Calculated properties

Crystal  Symmetry  Case  Functional  Result  lab value
Mg₃Ga₂Se₆  R3  -  r2SCAN  modulus of rigidity (G) 17 GPa; tensile modulus 45 GPa  -
ZrNi₄As₂  P4₂/mnm  -  r2SCAN  volume 13 Å³ per atom  -
Cu₂MoO₄  Fddd  -  r2SCAN+U  volume 16 Å³ per atom  -
Ba₃Al₅  P6₃/mmc  -  r2SCAN  modulus of rigidity (G) 23.2 GPa; tensile modulus 57 GPa  -
C14 ZrFe2  P63/mmc  -  r2SCAN  net spin moment 1.2 Bohr magnetons per atom  ZrFe2 (Fd-3m): saturation moment per atom = 1.047 μB (4.2 K, saturation magnetization)
λ-MoFe₂  -  -  r2SCAN  E_f 0.1 eV per atom  -
Al₂SnO₄  Ama2  -  r2SCAN+rVV10  modulus of rigidity (G) 36 GPa; tensile modulus 92 GPa  -
AgSbTe  C2/m  -  r2SCANh  E_f -0.1 eV per atom  -
half-Heusler ScAuSn  F-43m  -  r2SCAN  volume 22 Å³ per atom  volume = 22.04 Å³/atom (diffraction)
Sr₂O(CN₂)  Pnma  -  r2SCAN  volume 17 Å³ per atom  -
CuAl2-type Zr₂Ni  -  without spin polarization  r2SCAN  volume 18 Å³ per atom  Zr2Ni (I4/mcm): volume = 18.32 Å³/atom (diffraction)
MnFeB  C2/m  -  r2SCAN+DMFT at 600 K with a fixed double counting, paramagnetic  paramagnetic DMFT band gap 0.0 eV; maximum DMFT instantaneous local moment √⟨m_z²⟩ 2.15 μB; DMFT long-time local moment along one axis in the paramagnetic state, maximum over sites 0.87 μB  -
FeZrSbO₆  P4₂nm  -  r2SCAN+U  modulus of rigidity (G) 98 GPa; tensile modulus 254 GPa  -
MgCr₂O₄  Fd-3m  -  r2SCAN  modulus of rigidity (G) 75 GPa; tensile modulus 198 GPa  -
Mg₃Rh₄Pb  R-3m  -  r2SCAN  E_f -0.5 eV per atom  -
Ti4NiBi2  I4/mcm  -  PBEsol+DMFT at 600 K with a fixed double counting, paramagnetic  paramagnetic DMFT band gap 0.0 eV; correlation-induced mass enhancement calculated with DMFT 1.36; Sommerfeld constant per formula unit calculated within DMFT 30.7 mJ/(mol K²); maximum DMFT instantaneous local moment √⟨m_z²⟩ 1.69 μB; DMFT long-time local moment along one axis in the paramagnetic state, maximum over sites 0.32 μB  -